DFT results

rhombohedral lithium hexafluoroaurate(10-10) surface (#148), 4.3 Å film / PBE / electron affinity (EA): 7.1 eV
SnO2, (100) film, about 11 Å thick / HSE06 / electron affinity (EA): 6.2 eV
B4 zinc(II) oxide(10-10) surface, 5.7 Å film / PBE / electron affinity (EA): 4.5 eV; vs experiment: electron affinity 4.6 eV ((10-10) face)
orthorhombic Cd2SeTe2Zn(010) surface (#44), 4.4 Å film / LDA / electron affinity (EA): 4.1 eV
GeSi2 (Imm2), (010) surface, 11.8 Å film, hydrogen-capped / r²SCAN / electron affinity (EA): 3.5 eV
monoclinic GaInS3(010) surface (#8), 3.8 Å film / PBE+D3 / electron affinity (EA): 4.0 eV
trigonal CuTe2Y(11-20) surface (#156), 6.4 Å film / PBEsol / electron affinity (EA): 4.0 eV
monoclinic MoSe4W (#12), 2D form, 1 layer / r2SCAN+D3(BJ) / electron affinity (EA): 3.7 eV
GaInN2, (11-20) thin film, about 8 Å thick (on the ordered crystal's own axes), with As for the outermost In / PBEsol / electron affinity (EA): 3.9 eV
O3-NaScO2 (R-3m), (11-20) surface, 9.4 Å film / LDA / electron affinity (EA): 1.8 eV
chalcopyrite copper aluminum telluride(110) surface, 8.6 Å film / PBEsol+D3 / electron affinity (EA): 4.1 eV
LuTaO4 (P2/c), (001) surface, 10.5 Å film / PBE+rVV10L / electron affinity (EA): 3.1 eV
orthorhombic Ag2F5Na3(010) surface (#71), 7.3 Å film / PBE / electron affinity (EA): 3.6 eV
monoclinic HZO(010) surface (#7), 15.1 Å film / HSE06@PBE / electron affinity (EA): 3.0 eV
rhombohedral SSeSnZn (#160), 2D form, 2 layers / rev-vdW-DF2 (remark: doubtful) / electron affinity (EA): 4.2 eV
trigonal AlInN2(11-20) surface (#156), 6.7 Å film / PBEsol+D3 / electron affinity (EA): 4.2 eV
trigonal CSi3(11-20) surface (#156), 6.8 Å film / PW91 / electron affinity (EA): 4.6 eV
cristobalite-like GeSe2 (I-42d), (110) surface, 8.1 Å film / PBEsol / electron affinity (EA): 4.6 eV
molybdenum dibromide dioxide, Cl_O defect (site 2 of 2) in a sheet, 25% Cl / r²SCAN / electron affinity (EA): 5.8 eV
trigonal zinc silicon nitride(11-20) surface (#156), 9.1 Å film / PBE / electron affinity (EA): 4.0 eV
orthorhombic Al2As2In3Sb3(100) surface (#44), 4.4 Å film / PBE / electron affinity (EA): 3.9 eV
rhombohedral GaInSSe (#160), 2D form, 1 layer / rSCAN (remark: doubtful) / electron affinity (EA): 4.4 eV
thallous oxide, 2D form / rSCAN / electron affinity (EA): 3.8 eV
thenardite (Na2SO4) (Fddd), (001) surface, 12.5 Å film / HSE06@PBE / electron affinity (EA): 1.9 eV
tetragonal In3P2Sb(100) surface (#119), 8.6 Å film / PBEsol / electron affinity (EA): 4.0 eV
monoclinic InGaO3 (C2/m), (100) surface, 12.7 Å film / PBEsol / electron affinity (EA): 4.9 eV
MoSTe3W, 2D form / PBE (remark: doubtful) / electron affinity (EA): 4.0 eV
trigonal CdHgS4Zn2(11-20) surface (#156), 10.0 Å film / PBE / electron affinity (EA): 4.4 eV
rutile titania(001) surface, 7.4 Å film / HSE06 / electron affinity (EA): 3.6 eV; vs experiment: TiO2 (rutile, P42/mnm): electron affinity 4 eV (single crystal, vacuum-reduced n-type, derived using Au work function 4.9 eV, Au Schottky barrier height)
Ge2Pb2SSe2Te, 2D form / PBE (remark: doubtful) / electron affinity (EA): 3.3 eV
brucite H2MgO2 (P-3m1), sheet, 4 layers / rVV10 / electron affinity (EA): 1.2 eV
AsN2Sb, 2D form / SCAN / electron affinity (EA): 3.0 eV